When FeRuSiP [No. 6] (1 + 1 superlattice) is calculated with DFT-PBEsol, the Fe–neighbour distance averaged over the 6 closest atoms is 2.315 Å and the Ru–neighbour distance averaged over the 6 closest atoms is 2.408 Å.
When MoO3 [P4/nmm] is calculated with PET-MAD-S 1.6 (machine-learned potential), the cell volume per atom is 14.2 Å³/atom. In the lab, MoO3 (Pnma) shows a volume of 12.69 Å³/atom (diffraction).
We ran GLLB-SC on a two-dimensional (2D) nanosheet of tungsten(IV) sulfide and found that its calculated E_g^dir is 2.579 eV.
We ran BLYP+D3 on wurtzite magnesium selenide [No. 186] and found that its cell volume per atom is 26.1 Å³/atom.
When AlCNi3 [No. 221] is calculated with MACE-MPA-0 (machine-learned potential), the cell volume per atom is 10.7 Å³/atom.
We ran PET-MAD-S 1.6 (machine-learned potential) on cubic strontium dichloride and found that its cell volume per atom is 28.5 Å³/atom. In experiments on it, the volume is 28.30 Å³/atom (diffraction).
When a two-dimensional (2D) nanosheet of HfSSe (two layers, parallel, S over Hf) is calculated with PBE0@PBE, the calculated band gap E_g is 2.01 eV.
When Cd3ZnS2TeSe [No. 6] (3 + 3 superlattice) is calculated with PET-MAD-S 1.6 (machine-learned potential), the cell volume per atom is 26.9 Å³/atom.
When CoPdNi2Ge2Si2 [No. 25] (2 + 2 superlattice) is calculated with DFT-r2SCAN, the Pd–neighbour distance averaged over the 12 closest atoms is 2.735 Å.
We ran DFT-PBE on HfTiCN [No. 6] (2 + 2 superlattice) and found that its electronic DOS in a window of about ±0.4 eV centered on the Fermi energy is 0.325 states/eV per atom.
We ran DFT-PBE on a sheet of NiBr2 (two layers, parallel, Br over Ni) and found that its net magnetic moment μ is 0.67 Bohr magnetons per atom.
We ran DFT-PBEsol on FeSeS [No. 18] (2 + 2 superlattice) (remark: doubtful) and found that its one-third of the trace of the high-frequency dielectric tensor is 23.90 and its mean long-wavelength refractive index is 4.888.
When PbSiSn2 [No. 160] is calculated with DFT-PBEsol, the electronic DOS in a window of about ±0.4 eV centered on the Fermi energy is 0.197 states/eV per atom.
When WFe2Al intermetallic [No. 225] is calculated with DFT-PBEsol, the ΔE_f is -0.23 eV atom⁻¹.
We ran rigid-ion Morse (force field) on magnesium zinc oxide (MgZnO2) [No. 156] (2 + 2 superlattice) and found that its cell volume per atom is 11.8 Å³/atom.
When 3R-MoSSe is calculated with DFT (LDA), the cell volume per atom is 18.0 Å³/atom.